Computed values

[PET-MAD-S 1.6 (machine-learned potential)] vanadium gallium carbide (V6Ga2C) (I4/mmm, #139), (100) biaxial strain, ε = -0.75%: volume = 12.7 Å^3/atom
[HSE06+D3] C6H4F8N2O6 (P-1, #2), P = 2 GPa: volume = 9.6 Å^3/atom; vs observed: C6H4F8N2O6 (P-1) at ambient pressure: volume = 11.69 Å³/atom (293 K, diffraction)
[HSE06+D3] CH7N7O4 (Pc), at 3 GPa: volume = 8.1 Å^3/atom; vs observed: CH7N7O4 (Pc) at ambient pressure: volume = 9.59 Å³/atom (293 K, diffraction)
[SevenNet-0 (machine-learned potential)] Sc4RuCo intermetallic (P4/mmm, #123), (001) biaxial strain, ε = +1.5%: volume = 19.7 Å^3/atom
[r2SCAN meta-GGA] tetragonal zircon BiVO4, (001) biaxial strain, ε = -2.4%: volume = 13.9 Å^3/atom; vs observed: unstrained BiVO4 (I41/amd): volume = 14.63 Å³/atom (diffraction)
[DFT (PBEsol)] Fe3Co2Mn intermetallic (P-3m1, #164): volume = 10.9 Å^3/atom
[r²SCAN+D3(BJ)] C20H8N2S4 (P21, #4) (remark: doubtful: it relaxed to a cell whose proportions differ from the given one's by over 8%): volume = 11.9 Å^3/atom; vs observed: volume = 12.16 Å³/atom (298 K, diffraction)
[MACE-MPA-0 (machine-learned potential)] lanthanum palladium germanide (La3Pd2Ge4) (C2/m, #12), -1% [010] uniaxial strain: volume = 23.7 Å^3/atom
[HSE06 hybrid DFT] Zn4S2SeTe (Pm, #6): volume = 22.9 Å^3/atom
[BLYP] NaCdCO3F (P-6m2, #187): volume = 14.1 Å^3/atom
[r²SCAN+D3(BJ)] RbAg2PS4 (I-42m, #121): volume = 22.7 Å^3/atom
[DFT (PBEsol)] Si3GeSn2 (P3m1): volume = 24.8 Å^3/atom